First-principles data

Task: estimate the MN12-SX result for Si7C (Amm2) (-3% biaxial strain in the (010) plane).
Answer: D(E) averaged from about 0.2 eV below to about 0.2 eV above EF 0.065 states/eV per atom

Task: estimate the DFT (PBEsol) result for Pb3O4 (Pbam) (+3% uniaxial strain along [010]).
Answer: cell volume per atom 16.9 Å³ per atom
Experimentally, unstrained Pb3O4 (P42/mbc) has a volume of 18.20 Å³/atom (293 K, diffraction).

Task: estimate the TPSS result for Ti4SnC2Se (P-6m2).
Answer: cell volume per atom 14.2 Å³ per atom

Q: What does r2SCAN+rVV10 give for W6AlGe (Pm-3)?
A: The D(E) averaged from about 0.2 eV below to about 0.2 eV above EF is 0.413 states/eV per atom.

Task: estimate the WC result for BaSr2O3 (Immm).
Answer: heat of formation -2.81 eV per atom

Task: estimate the hybrid DFT (HSE06) result for tetragonal strontium carbide (under biaxial strain of -4.5% in the (001) plane).
Answer: εzz (z normal to the (001) plane) 0.857 %

Task: estimate the DFT (r2SCAN) result for ordered GaP0.5Sb0.5 (R3m) (at the lattice parameters of In2PSb).
Answer: lowest zone-centre optic mode frequency (negative when imaginary) 45.29 cm-1

Q: What does PET-OMAD-S (machine-learned potential) give for MgCuP (P4/nmm) (remark: without LO-TO splitting)?
A: The maximum zone-center phonon frequency (no LO-TO splitting) is 374 cm-1.

Task: estimate the DFT (PBEsol) result for Pt2FePd5 (I4/mmm).
Answer: heat of formation -0.06 eV per atom

Q: What does PBEsol+D3(BJ) give for magnesium aluminate spinel (Fd-3m) (uniaxial strain ε = +2.4% along [111])?
A: The calculated minimum direct energy gap is 5.059 eV.

Q: What does PBEsol+D3(BJ) give for NaSnAs (P63mc)?
A: The shear modulus (VRH average) is 20.75 GPa, the polycrystalline Young's modulus (Hill) is 51.85 GPa, the single-crystal elastic constant C11 is 76.02 GPa, the single-crystal elastic constant C12 is 21.07 GPa, the single-crystal elastic constant C13 is 22.79 GPa and the single-crystal elastic constant C33 is 39.37 GPa.

Task: estimate the DFT (r2SCAN) result for SrCa3Cd2O6 (C2) (remark: doubtful).
Answer: directionally averaged hole effective mass (harmonic mean) 1.651 m_e

Task: estimate the DFT (PBEsol) result for TaVSn2 (Imm2).
Answer: D(E) averaged from about 0.4 eV below to about 0.4 eV above EF 0.684 states/eV per atom, shear modulus (VRH average) 70.93 GPa, polycrystalline Young's modulus (Hill) 179.3 GPa, largest normal-mode wavenumber at the simulation cell's Brillouin-zone center 279.8 cm-1, mixing energy relative to VSn and TaSn in the P6/mmm structure 22.46 meV atom⁻¹ and ν_VRH 0.264

Task: estimate the HSE06+D3 result for GaCl2I (C2/m) (at p = 1.5 GPa) (remark: without LO-TO splitting).
Answer: maximum zone-center phonon frequency (no LO-TO splitting) 420 cm-1

Q: What does DFT (r2SCAN) give for Ta4Au (I4/m)?
A: The unit cell dimension a is 7.152 Å, the length of lattice vector c is 3.491 Å, the density ρ is 17.13 g/cm3, the mean distance to the closest neighbouring atom is 2.834 Å and the mean bond length at the Ta site for 14-fold coordination is 3.042 Å.

Q: What does PET-OMAD-S+D3(BJ) (machine-learned potential) give for copper(I) cyanide (P6mm) (at the lattice parameters of AuCN) (remark: doubtful: it relaxed to a cell whose proportions differ from the given one's by over 8%)?
A: The lowest zone-centre optic mode frequency (negative when imaginary) is 211.4 cm-1.